Computed values

According to HSE06@PBE, BaTeO3(0 0 1) [P21/m] (20.3-Å-thick slab) has an electron affinity of 2.12 eV. According to DFT-PBEsol, the strontium cadmium fluoride SrCdF4 [P4/mmm] has a largest normal-mode wavenumber at the simulation cell's Brillouin-zone center of 376.6 cm-1. At the DFT-r2SCAN level, InGaAsSb [P3m1] shows a calculated E_g of 0.18 eV. At the SevenNet-0+D3(BJ) (machine-learned potential) level, a 2D sheet of Sb2Te3 [R-3m] (3-layer) shows a cleaving energy of 0.43 J/m^2. According to DFT (LDA), a (1 0 0) slab of scandium zirconium silicide ScZr3Si4 [Imm2] (7.6-Å-thick slab) has a WF of 3.80 eV. At the DFT-PBEsol level, the (110) surface of GaAlAs2 [Pmn21] (10.8 Å film) shows a mean nearest-neighbor separation of 2.479 angstrom, a geometric slab thickness excluding atomic radii of 9.696 angstrom and a closest atom–atom distance of 2.422 angstrom. According to Stillinger-Weber (force field), the (11-20) surface of Hg3S2Te [P3m1] (6.6 Å film) has a γ_surf of 0.53 J/m^2. At the DFT-PBEsol level, a neutral vacant O site (VO) in alpha-cristobalite SiO2 (24 atoms per supercell) shows an average outward movement of the atoms coordinating the defect site of -0.298 angstrom and a max. displacement of host atoms of 0.833 angstrom. According to DFT-PBE, a neutral Nb antisite on the Ta site (NbTa) in tantalum niobium nitride TaNbN2 [Pmm2] (32 atoms per supercell) has a N(E) within ~0.4 eV of E_F of 0.093 states/eV per atom. According to DFT-PBE, AlInPAs [Pm] has a formation enthalpy of -0.37 eV per atom. According to DFT-HSE06, a neutral Sc vacancy in Sc2Ge2Te5 [P-3m1] (36-atom cell) (remark: doubtful: a missing or small moment may come from starting with too little spin, or none) has a calculated largest gap near E_F of 0.829 eV, a calculated energy gap between occupied and unoccupied states of 0.000 eV, a net spin magnetisation per cell of 0.000 μ_B and a largest local spin magnetic moment μ_spin of 0.000 μ_B. According to DFT-PBEsol, CoPtSi2 [Pmn21] has a formation enthalpy of -0.68 eV per atom. According to DFT-PBE, a (10-10) slab of tungsten nitride WN [P63mc] (7.5-Å-thick slab) has a N(E) within ~0.4 eV of E_F of 0.568 states/eV per atom. According to DFT-PBEsol, Sn on the P site (SnP) in Al2NP [P3m1] (25% Sn-doped, at a (0001) biaxial strain of -2% (ordered structure's axes)) has a lattice parameter a of 3.390 angstrom, a length of lattice vector c of 6.210 angstrom, an average distance from the dopant site to its 4 nearest neighbors of 2.688 angstrom and a relative variation of the volume per atom of 6.368 %. According to r²SCAN+D3(BJ)-ATM, Au on the Ag site (AuAg) (next to 12 Ag) in Ag3Al4 intermetallic [I4/mmm] (on 1 of 15 sublattice sites) (remark: doubtful: it includes the strain energy of another functional's geometry) has an energy of substitution of -0.23 eV. According to HSE03, alpha-quartz GeO2 [P3121] has a calculated E_g of 4.80 eV. When it is measured, the band gap is 6.6 eV (hexagonal, quartz type). According to PET-MAD-S 1.6 (machine-learned potential), Ir4Pd2ZnCuB4 [P1] has a bulk elastic modulus of 218 GPa. At the DFT-PBE level, Ge substituting for Cu in NiCu [Pm-3m] (12.5% Ge) shows a N(E) within ~0.4 eV of E_F of 0.680 states/eV per atom. According to DFT-PBE, the neutral Si self-interstitial (Si_i) in strontium calcium silicide Sr3CaSi8 [R32] (24-atom supercell, referenced to the pure elements) has a defect formation enthalpy ΔH_f of 2.23 eV. At the PET-OMAD-S (machine-learned potential) level, a (11-20) slab of lanthanum yttrium oxide LaYO3 [P-3m1] (7.6-Å-thick slab) shows a γ_surf of 1.06 J/m^2. At the r²SCAN+rVV10 level, a (11-20) slab of PtNi2CuAl6 intermetallic [P3m1] (6.1-Å-thick slab) (remark: doubtful: it includes the strain energy of another functional's geometry) shows a γ_surf of 1.80 J/m^2. According to DFT-r2SCAN, Al on the Sb site (AlSb) in platinum bismuth antimonide Pt2Bi3Sb [R-3] (on 1 of 4 sublattice sites) has an energy of substitution of 0.66 eV. At the DFT-PBEsol level, the (100) surface of CoPdGe [P4/nmm] (8.9 Å film) shows a WF of 4.72 eV. According to DFT-r2SCAN, a neutral vacant P site (VP) in a sheet of Cu2WP2Cl2 (28 atoms per supercell) has a thickness t measured between outermost atomic centres of 3.601 angstrom, an average outward movement of the atoms coordinating the defect site of -0.081 angstrom and a max. displacement of host atoms of 0.789 angstrom. According to DFT-HSE06, a (11-20) slab of Zr2IrAuSn2 intermetallic [R3m] (4.5-Å-thick slab) (remark: doubtful: the step to a band edge, which was taken from another method's bands, may not hold here) has a calculated E_g of 0.54 eV. According to DFT-HSE06, a (010) slab of zirconium silicide ZrSi (thickness of about 10 Å, with substitution of the outermost Zr by Pt) (remark: doubtful: this k-mesh is coarse for a metal) has a WF of 5.13 eV. According to SevenNet-0 (machine-learned potential), the zirconium carbide ZrC [Immm] has a volume of 13.2 A^3/atom. In the lab, ZrC (Fm-3m) shows a volume of 12.98 Å³/atom (298 K, diffraction). According to DFT-PBE, GaAl2BN4 [Aem2] has a lattice parameter a of 6.025 angstrom, a cell length b of 6.028 angstrom and a length of lattice vector c of 8.433 angstrom. At the DFT-r2SCAN level, the (0001) surface of C40 NbSi2 [P6422] (6.6 Å film) shows a mean nearest-neighbor separation of 2.588 angstrom, a geometric slab thickness excluding atomic radii of 4.465 angstrom and a closest atom–atom distance of 2.564 angstrom. At the DFT-PBEsol level, the neutral H interstitial (H_i) in magnesium nickel oxide MgNiO2 [R-3m] (28 atoms per supercell) shows a calculated largest gap near E_F of 0.362 eV and a calculated energy gap between occupied and unoccupied states of 0.362 eV. According to DFT-PBE, a (1 1 0) slab of sinoite (Si2N2O) (4.7-Å-thick slab) has an IP of 6.76 eV. According to DFT-r2SCAN, a 2D sheet of indium telluride InTe has an electron affinity of 3.87 eV.